Computed values

zinc-blende GaN (F-43m), +2.4% uniaxial strain along [001]; Tersoff (force field) (remark: without LO-TO splitting); highest optical phonon frequency at Γ 781 cm^-1 [lab value: unstrained GaN (F-43m): highest zone-centre phonon 552 cm⁻¹]
monoclinic Ge₅HfSi₄ (Cm, #8); PET-OMat-S (machine-learned potential) (remark: without LO-TO splitting); highest optical phonon frequency at Γ 448 cm^-1
monoclinic CHf₂N₄Nb₃ (Cm, #8); PET-MAD-S 1.6 (machine-learned potential) (remark: without LO-TO splitting); highest optical phonon frequency at Γ 646 cm^-1
ZnSiSe3, sheet; DFT-LDA (remark: without LO-TO splitting); highest optical phonon frequency at Γ 436 cm^-1
trigonal C₃Ge₃Si₅Ta (P3m1, #156); PET-OMAD-S (machine-learned potential) (remark: without LO-TO splitting); highest optical phonon frequency at Γ 752 cm^-1
hexagonal Al₂Ta (P6/mmm, #191); RPBE (remark: without LO-TO splitting); highest optical phonon frequency at Γ 370 cm^-1
monoclinic Ag₄Fe₃Pd₃Pt₂ (P2/m, #10); EAM (force field) (remark: not the ground state; without LO-TO splitting); highest optical phonon frequency at Γ 224 cm^-1
trigonal C₂SiZr (P3m1, #156), +1.6% equibiaxial strain in (0001), other strain components zero; r²SCAN (remark: without LO-TO splitting); highest optical phonon frequency at Γ 819 cm^-1